DFT results

Crystal  Symmetry  Functional  Result  observed
Ga7La2Pt  P-4m2, tetragonal  r²SCAN  volume 20.0 Å³ per atom  -
CrIr3Na4S8  R-3m, rhombohedral  r²SCAN  m_e* (DOS) 1.4 m_0; electron effective density of states (Nc) at 300 K 4.4e+19 cm⁻³; energy of the next same-spin conduction band above the lowest conduction band 0.05 eV; hole mass 1.6 m_0; density-of-states mass m_d* for holes 3.5 m_0; effective density of states at the valence band edge at 300 K 1.7e+20 cm⁻³  -
ZrBr2Cl2  P2/c  HSE06  calculated energy band gap 4.04 eV  -
Mn2Sn7Y3  Cmmm, orthorhombic  r²SCAN  N_4d(E_F) of Y in states/(eV·Y atom) 0.59; N_3d(E_F) of Mn in states/(eV·Mn atom) 0.89; N_5s(E_F) of Sn in states/(eV·Sn atom) 0.061; N_5p(E_F) of Sn in states/(eV·Sn atom) 0.32  -
Cl8Mn3Tl2  C2/m, monoclinic  r²SCAN+U+rVV10 shifted to the HSE06 gap  refractive index extrapolated to infinite wavelength 1.85; clamped-ion dielectric permittivity ε(∞) 3.42; optical constant n at 589 nm 1.89; optical anisotropy Δn in the long-wavelength limit 0.051; Δn(589 nm) 0.058; Abbe number V_d 29  -
TiTaCAs  P63mc  r²SCAN  density of states at the Fermi level 0.20 per eV per atom  -
Ba2Mn3O7Y  Pmmm, orthorhombic  r²SCAN+U  total magnetic moment per atom 0.00 Bohr magnetons per atom  -
HK2NaTe  P4/mmm, tetragonal  r²SCAN+rVV10  average net Bader charge per K atom 0.75 e; average net Bader charge per Na atom 0.84 e; average net Bader charge per H atom -0.78 e; average net Bader charge per Te atom -1.56 e  -
AlTaZr2  Pmmm, orthorhombic  r²SCAN  unscreened Drude plasma frequency ħω_p 4.50 eV; smallest principal value of unscreened ħω_p 2.92 eV; energy of the lowest plasmon mode 17.36 eV; total solar absorptance of an opaque surface 41 %; daylight transmittance of a 10 nm film 19 %; width of the photon-energy range with hyperbolic dispersion 0.00 eV  -
TlPuO2(CO3)  P63/mmc  r²SCAN  C–O nearest-neighbor distance 1.28 Å; Pu–O nearest-neighbor distance 1.80 Å; Tl–O nearest-neighbor distance 3.07 Å  -
(NH4)2C6O8N6  C2/m, monoclinic  r²SCAN+rVV10  volume 9.2 Å³ per atom  volume = 9.69 Å³/atom (294 K, diffraction)
Ce2LiO2S2  C2/m, monoclinic  r²SCAN  N_5d(E_F) of Ce in states/(eV·Ce atom) 0.058; N_4f(E_F) of Ce in states/(eV·Ce atom) 2.83; N_2p(E_F) of O in states/(eV·O atom) 0.024; N_3p(E_F) of S in states/(eV·S atom) 0.027  -
Ge2PdRuSr  I-4m2, tetragonal  r²SCAN  N_4d(E_F) of Sr in states/(eV·Sr atom) 0.22; N_4d(E_F) of Ru in states/(eV·Ru atom) 0.51; N_4d(E_F) of Pd in states/(eV·Pd atom) 0.13; N_4s(E_F) of Ge in states/(eV·Ge atom) 0.034; N_4p(E_F) of Ge in states/(eV·Ge atom) 0.21  -
InSe  Pmmn  r²SCAN+rVV10  reflectance at a wavelength of 450 nm 38 %; reflectance at a wavelength of 550 nm 37 %; reflectance at a wavelength of 633 nm 34 %; reflectance at a wavelength of 650 nm 33 %  -
CsCmTe4  P4/nbm, tetragonal  r²SCAN+rVV10  Cs 5p PDOS per atom integrated over occupied states 6.0; centroid of the occupied Cs 5p PDOS (E_VBM = 0) -9.21 eV; per-atom curium 6d orbital population (occupied states) 2.1; per-atom curium 5f orbital population (occupied states) 7.1; mean energy of filled Cm 5f states referenced to the top of the valence band -3.78 eV; Te 5s PDOS per atom integrated over occupied states 1.8  -
O5TeU  Pbcm, orthorhombic  r²SCAN+rVV10  formation enthalpy -2.39 eV per atom  formation enthalpy = -1605 kJ/mol (298.15 K, National Bureau of Standards evaluation of thermochemical measurements)